Simulation summary

With BEEF-vdW, we obtain for CdCl2-type nickel diiodide in R-3m a μ_spin(Ni) of 1.28 μB. Measurements on NiI2 (R-3m) find an ordered moment of 1.6 μB (for Ni, 4.2 K, neutron diffraction).
With rVV10, we obtain for szomolnokite (FeSO4·H2O) in C2/c a C33 of 70.2 GPa, a C44 of 25.4 GPa and a C66 of 26.6 GPa.
Calculations on CeB6 in Pm-3m with B3LYP yield a μ_spin(Ce) of 1.00 μB. In experiments on it, the ordered moment is 0.7 μB (CaB6 type, for Ce, 1.3 K).
With HSE06+D3, we obtain for CuFeS2 in I-42d (remark: D3 may have made this false) a calculated smallest direct band-gap energy Eg,dir of 1.71 eV. Experimentally, CuFeS2 (I-42d) has a smallest direct gap of 0.76 eV (film, spectroscopic ellipsometry).
With r2SCAN meta-GGA, we obtain for Bi2I4O13 in P212121 a volume per atom of 15.9 Å3/atom. Measurements on Bi2I4O13 (P212121) find a volume of 15.62 Å³/atom (163 K, diffraction).
Calculations on CsErZnTe3 in Cmcm with MS2 yield a formation energy from the elements of -1.12 eV atom⁻¹.
Calculations on lawrencite (iron(II) chloride) in R-3m with PET-OMATPES (a learned potential that was trained on r2SCAN), at its own relaxed structure and not DFT's yield a formation energy from the elements of -1.08 eV atom⁻¹. As measured, it has a formation enthalpy of -342.3 kJ/mol (298 K).
With HSE06 hybrid DFT, we obtain for Zr2Ga in I4/mcm a formation energy from the elements of -0.53 eV atom⁻¹. Measurements on it find a formation enthalpy of -0.553 eV per atom (give or take 0.022, by direct synthesis calorimetry).
Calculations on Cs2CO3 in P21/c with GGA-PBEsol yield an a of 6.113 angstrom, a unit-cell parameter b of 10.316 angstrom, a length of lattice vector c of 7.999 angstrom and a unit cell parameter beta of 96.12 deg.
With MS2, we obtain for stibnite antimony(III) sulfide in Pnma a formation energy from the elements of -0.29 eV atom⁻¹. As measured, it has a formation enthalpy of -36 kcal/mol (298 K).
Calculations on delafossite CuGaO2 in R-3m with BLYP (remark: the highest of several in any direction) yield a νLO(Γ) of 682 cm-1.
With GGA-PBE, we obtain for BaFe2Se3 in Pnma a volume per atom of 25.2 Å3/atom. As measured, BaFe2Se3 (Pnma) has a volume of 25.21 Å³/atom (300 K, diffraction).